Computed values

* potassium metatitanate in Cmcm: r²SCAN shear modulus 28 GPa, Young's modulus 73 GPa
* FeSb3 in Im-3: r²SCAN bulk modulus 72 GPa; vs measured: bulk modulus = 86 GPa (skutterudite (CoAs3 type), powder, high-pressure XRD)
* CaGeTe2 in R-3m: r2SCAN+rVV10, quasi-harmonic to first order mean linear thermal expansion at 300 K by r2SCAN 24.1 10⁻⁶/K, mean Grüneisen parameter at 300 K by r2SCAN 2.44, thermal pressure coefficient at 300 K by r2SCAN 3.33 MPa/K, thermal expansion along a at 300 K by r2SCAN 31.3 10⁻⁶/K, thermal expansion along b at 300 K by r2SCAN 31.3 10⁻⁶/K, thermal expansion along c at 300 K by r2SCAN 9.9 10⁻⁶/K
* Fe2(PO4)Cl in C2/c: r2SCAN+U density 3.67 g/cm³, energy above competing phases -7 meV/atom
* wolframite-type manganese(II) molybdate: harmonic phonons (r2SCAN+U, with PBEsol+U's Born charges) lowest optical phonon at Γ (negative if imaginary) by r2SCAN+U 99 cm⁻¹, highest phonon at Γ without the LO shift by r2SCAN+U 831 cm⁻¹, lowest phonon among the waves that double the cell (negative if imaginary) by r2SCAN+U 23 cm⁻¹, most imaginary phonon (negative, or 0 if there is none) by r2SCAN+U 0 cm⁻¹, top of the phonon spectrum by r2SCAN+U 858 cm⁻¹, mean phonon frequency by r2SCAN+U 373 cm⁻¹; vs measured: MnMoO4 (C2/m): highest zone-centre phonon = 944 cm⁻¹ (powder, Raman spectroscopy)
* Au1 Se2 in P2<sub>1</sub>/m: HSE calculated least direct gap 1.03 eV, density 7.87 g/cm³, energy above competing phases 47 meV/atom
* MgBe2Se3 in Cc: r²SCAN calculated least direct gap 3.45 eV
* Co1 F6 Mg1 in R-3: r²SCAN free path beyond which half of the heat is carried at 300 K by the Boltzmann equation in r2SCAN 13.6 nm, share of the heat-carrying phonons' scattering that is by four-phonon collisions at 300 K by the Boltzmann equation in r2SCAN 15.1 %
* As1 N2 Ti3 in P6<sub>3</sub>/mmc: r²SCAN mean ε2 of the transitions between bands from 800 to 2500 nm 52.8, mean absorption of a small sphere in water from 700 to 1350 nm 3.3 μm² per μm³, mean absorption of a small sphere in water from 400 to 700 nm 21.1 μm² per μm³
* Cu2 Mo1 O5 in C2/m: r2SCAN+rVV10 (remark: the magnetic order is undecided) net magnetic moment 0.12 μB/atom
* Cl1 Nd1 Ni1 in P-3m1: r2SCAN+rVV10 volume 23.5 Å³/atom
* ilmenite-type MnGeO3 in R-3: r2SCAN+U lowest optical vibration at Γ 160 cm⁻¹
* Bi2 Ca1 O6 in P-31m: r²SCAN shear modulus 43 GPa, Young's modulus 112 GPa
* ordered Hg<sub>0.2</sub>Cd<sub>0.8</sub>Te in I-4: at 0 K, r2SCAN largest clamped Pockels coefficient r 10.02 pm/V, clamped n³r in the best direction 247.5 pm/V, largest clamped n³r over the permittivity along the field 19.52 pm/V
* C1 O5 Ti4 in C2/m: r2SCAN+rVV10, for the best-conducting or the mean polarisation (remark: above a zero of ε1 at 1.62 eV that is too damped to count) energy of the lowest plasmon for the best-conducting or the mean polarisation 12.51 eV
* Ca2 Cu3 Si5 in Ibam: r²SCAN net magnetic moment 0.00 μB/atom
* ordered Mg<sub>0.2</sub>Hg<sub>0.8</sub>S in I-4m2: r²SCAN electron-phonon coupling λ with 0.05 holes per atom in r2SCAN 0.158, logarithmic mean energy of the phonons that couple with 0.05 holes per atom in r2SCAN 6.1 meV, superconducting temperature by anisotropic theory with 0.05 holes per atom in r2SCAN 0.0 K, superconducting temperature with 0.05 holes per atom in r2SCAN 0.0 K
* Bi3 Sc4 Se1 in Cmmm: r2SCAN, for the best-conducting or the mean polarisation (remark: above a zero of ε1 at 0.69 eV that is too damped to count) energy of the lowest plasmon for the best-conducting or the mean polarisation 15.72 eV
* Ag2 Mo3 O16 Te3 in C2, (100) facet: r²SCAN surface energy 0.22 J/m2
* Ca3AlAs3 in Pnma: r²SCAN formation energy -1.27 eV/atom
* Bi2 Ca1 O5 in Pbca, (001) facet: r2SCAN+rVV10 ionization energy 4.74 eV
* Pb2SeS in R-3m, temperature: 600, bands: hse06: Boltzmann transport with scattering in proportion to the density of states (r2SCAN's bands fitted to HSE06's, with spin-orbit coupling) Seebeck coefficient without doping at 600 K, with scattering in proportion to the density of states -19 μV/K
* B2 O5 Sr1 Zn1 in C2: r²SCAN lattice thermal conductivity in its best direction at 300 K by the Boltzmann equation in r2SCAN 4.17 W/(m K)
* Ba1 Hg2 Sn2 in P4/nmm, spin-orbit: if heavy: the Boltzmann equation for a metal (on r2SCAN's electron-phonon coupling, with PBEsol's spin-orbit correction) phonon-limited resistivity at 300 K in r2SCAN, with any correction for spin-orbit coupling 62.11 μΩ cm, phonon-limited resistivity at 300 K along the best direction 47.93 μΩ cm, ratio of the highest to the lowest resistivity by direction 3.18, mean free path of electrons at 300 K in r2SCAN, with any correction for spin-orbit coupling 4.6 nm, Drude lifetime of the electrons at 300 K in r2SCAN, with any correction for spin-orbit coupling 5.4 fs, resistivity at 300 K of a square wire 8 nm wide in r2SCAN, with any correction for spin-orbit coupling 74.0 μΩ cm
* As2 Pb3 in R-3m: r²SCAN volume 29.5 Å³/atom
* stannic selenide in R-3m: PBEsol, with the gap widened to HSE06's electronic permittivity with the gap widened to HSE06's 8.5, static permittivity with the gap widened to HSE06's 15.9
* Ba1 P2 Si1 in I-42d, temperature: 600, bands: hse06, carriers: holes, doping: 19: strained cells' stresses (r2SCAN) longitudinal modulus, as AMSET was given it 100 GPa
* F6 Pd1 Zr1 in R-3: r²SCAN shear modulus 16 GPa, Young's modulus 33 GPa
* Zn4BeS5 in I-4: r²SCAN volume 18.5 Å³/atom
* B1 Co2 Fe1 in Pnma, (122) facet: r²SCAN surface energy 2.75 J/m2
* Au1 Bi1 O2 in P2<sub>1</sub>/m, gap: HSE06, wavelength: 633, thickness: 500: r2SCAN with spin-orbit coupling, by independent particles and with the shift to HSE06's gap spread of the onset of absorption between polarisations with spin-orbit coupling 0.36 eV, absorption coefficient at 633 nm with spin-orbit coupling 0 per μm, limiting solar efficiency of a film 500 nm thick with spin-orbit coupling 11.6 %, electronic permittivity by independent particles with spin-orbit coupling 6.96
* Al1 Hf1 Ti1 in P6<sub>3</sub>/mmc, (0001) facet: r²SCAN surface energy 2.15 J/m2